Computed values

1. FePt₂Co (Pmmm): DFT-HSE06 magnetization M 1.64 μ_B/atom
2. CuSnO₃ (R3̄): DFT (LDA) density of states within about 0.2 eV of the Fermi energy 0.536 states/eV per atom, spin polarisation near the Fermi level -100 %, maximum local spin moment 0.606 Bohr magnetons
3. C₆H₉N₃S₂ (P2₁): DD-RSH-CAM theoretical lowest direct bandgap 4.208 eV
4. CdScAlSe₂Te₂ (C2): DFT-r2SCAN V/N 31.5 A^3/atom
5. GdAg₂In (P4/mmm), P4/mmm ordered phase, 33% dissimilar pairs: DFT-r2SCAN theoretical bandgap energy 0.00 eV
6. A15 V3Ir (Pm-3n): DFT-PBEsol V/N 13.3 A^3/atom; vs expt.: volume 13.70 Å³/atom (diffraction)
7. BaSrCa₂Bi₂O (I4mm): DFT-r2SCAN C33 59.36 GPa, C44 22.57 GPa, Poisson's ratio ν_H in the Hill approximation 0.221, longitudinal sound speed in the polycrystalline material 3.665 km s⁻¹, polycrystalline shear wave velocity 2.194 km s⁻¹, Debye temperature (elastic) 231.7 K
8. C₂₆H₂₈N₄O₂ (P2₁/c), at 0.5 GPa: rVV10 change in cell volume -3.153 %
9. IrSi (P2₁/c), (001)-plane biaxial strain: -2.4%: DFT-r2SCAN maximum first-shell bond length around iridium 2.603 Å, lattice strain perpendicular to the (001) planes 3.101 %
10. Sr₂ZrNi₃Sb₄ (P4̄m2): AM05 density of states within about 0.2 eV of the Fermi energy 0.481 states/eV per atom
11. Ag₂CdSnSe₂Te₂ (Aem2): OFR2 density of states within about 0.4 eV of the Fermi energy 0.289 states/eV per atom
12. Ti₃CrSi₄ (R3̄m): PBEsol+DMFT max. long-lived d moment (PM state) 0.382 Bohr magnetons, max. instantaneous d moment 1.972 Bohr magnetons, quasi-particle mass in units of the bare band mass 1.249
13. Cu₂HgPbSe₂Te₂ (C2), uniaxial strain ∥ [001]: -2%: DFT-PBEsol V/N 27.4 A^3/atom
14. C8O4Te2 (Pnnm): rVV10 V/N 16.0 A^3/atom
15. ilmenite CdTiO3 (R-3): DFT-HSE06 theoretical bandgap energy 4.66 eV; vs expt.: CdTiO3 (R-3): band gap 4.0 eV (film, 151.04 nm, UV-Vis transmission)
16. N (P6₃/mmc): GLLB-SC (remark: doubtful: the differences between the cells may be largely numerical noise or rounding) m_e* 2.36 m₀
17. Zn₂In₂S₂Se₃ (P3̄m1): DFT (LDA) Voigt–Reuss–Hill shear modulus 22.34 GPa, E_Hill 58.86 GPa, C11 98.60 GPa, C12 43.10 GPa, C13 28.02 GPa
18. NbMo4Co (F-43m): DFT (LDA) (remark: not the ground state) magnetization M 0.24 μ_B/atom
19. ordered Ga₀.₇₅Al₀.₂₅Se₀.₆₂₅S₀.₃₇₅ (P3m1), (0001)-plane biaxial strain: -1.5%: r2SCAN+D3(BJ) m_e* 0.72 m₀
20. UBi2O6 (P-3m1), +3% biaxial strain in the (0001) plane, other dimensions held: DFT-HSE06 m_e* 3.63 m₀
21. Cr₃S₄ (R3̄), at 8 GPa: mBEEF V/N 14.8 A^3/atom; vs expt.: Cr3S4 (C2/m) at ambient pressure: volume 15.71 Å³/atom (diffraction)
22. Pb₂MnWO₆ (Fm3̄m): HSE12s maximum local spin moment 4.598 Bohr magnetons
23. Li₅BiO₅ (C2/m): TASK direction-averaged hole mass m_h (harmonic mean) 1.204 m₀
24. Al₆NP₃As₂ (Pm): GFN1-xTB (tight binding) V/N 19.8 A^3/atom
25. Co4PtPd2Ni3 (P4mm), at 20 GPa: v2-sregTM magnetization M 0.98 μ_B/atom
26. Y₄C₃ (I4̄3d), at 1.5 GPa: PET-OMat-S (machine-learned potential) V/N 17.3 A^3/atom
27. Zr₂VAu (P4/mmm): DFT-r2SCAN V/N 18.9 A^3/atom
28. Sn₃HfS₃Se₅ (P3m1), +2% biaxial strain parallel to (0001), zero out-of-plane strain: r2SCAN+rVV10 average nearest-neighbor distance 2.660 Å, shortest S–neighbor distance in the first coordination shell 2.572 Å, maximum first-shell bond length around sulfur 2.626 Å
29. C₁₂H₈AgN₅O₃ (C2): r2SCAN+D3(BJ) ΔE_f -0.01 eV/atom
30. ordered PbS₀.₄Se₀.₂Te₀.₄ (I4mm), at 0.5 GPa: PET-MAD-S 1.6 (machine-learned potential) V/N 30.8 A^3/atom
31. Li₄HF₃ (Pm3̄m), +1.5% [111] uniaxial strain, lateral dimensions fixed: WC direction-averaged hole mass m_h (harmonic mean) 2.101 m₀, strain energy 0.833 meV/atom, σ (uniaxial, tension positive) 2.080 GPa
32. ordered Zr₀.₅Hf₀.₅S₁.₅Se₀.₅ (Cm): HSE06+D3(BJ) theoretical lowest direct bandgap 1.370 eV